## trigonal GaAl$_{5}$SbAs$_{5}$ [P3m1], biaxially strained by -4.5% in the (0001) plane
evGW0@r2SCAN results
calculated VBM–CBM gap: 0.88 eV

## CaPd2Zn2 [I4/mmm]
HSE12s results
lowest zone-center optical phonon frequency (negative if imaginary): 78.13 cm^-1

## Ge4CuSSe4 [R3m]
DFT-r2SCAN results
remark: doubtful: it relaxed to a cell whose proportions differ from the given one's by over 8%
single-crystal elastic constant C33: 18.17 GPa
single-crystal elastic constant C44: 5.82 GPa
ν (Hill average): 0.320
longitudinal acoustic velocity (polycrystalline average): 3.012 km/s
polycrystalline transverse sound velocity: 1.550 km/s
Debye temperature from elastic constants: 181.6 K

## NaIrS2 [R3m]
r2SCAN+D3(BJ)-ATM results
electron band mass: 0.37 m_e

## monoclinic GaAlO$_{3}$ [P2$_{1}$/m], in the ScAlO$_{3}$ lattice
DFT-HSE06 results
calculated VBM–CBM gap: 4.26 eV
experiment: GaAlO3 (alloy, R-3c): band gap 6.45 eV (film, XPS energy-loss onset)

## MgCu2SiSeTe3 [Cm]
mTASK results
calculated direct band gap: 1.908 eV

## monoclinic CuNiGe$_{3}$O$_{8}$ [Cm]
DFT-r2SCAN results
volume: 10.2 Å³ per atom

## Ir6Zn3ZrAl2 [Immm]
optB88-vdW results
calculated VBM–CBM gap: 0.00 eV

## tetragonal Ca$_{2}$Au [I4/mmm]
DFT (LDA) results
ΔE$_{f}$: -0.58 eV/atom

## Ba2Zn4AlGaIn2 [Amm2]
DFT-HSE06 results
density of electronic states g(E) within roughly 0.2 eV on either side of the Fermi level: 0.352 states/eV per atom

## tetragonal YRuPO [P4/nmm]
DFT-HSE06 results
calculated VBM–CBM gap: 0.00 eV

## triclinic NbSe$_{2}$IBr [P$\bar{1}$]
DD-PBE0 results
calculated direct band gap: 1.928 eV

## NaRhS2 [R-3m]
HISS results
bulk modulus K: 78 GPa

## tetragonal Al$_{2}$Se$_{5}$ [I4/m]
DFT-PBEsol results
electron band mass: 0.56 m_e

## monoclinic C$_{4}$O$_{6}$ [P2$_{1}$/c]
rev-vdW-DF2 results
calculated VBM–CBM gap: 3.62 eV

## monoclinic SnHgTeSe [Cm]
PET-MAD-S 1.6 (machine-learned potential) results
ΔE$_{f}$: -0.19 eV/atom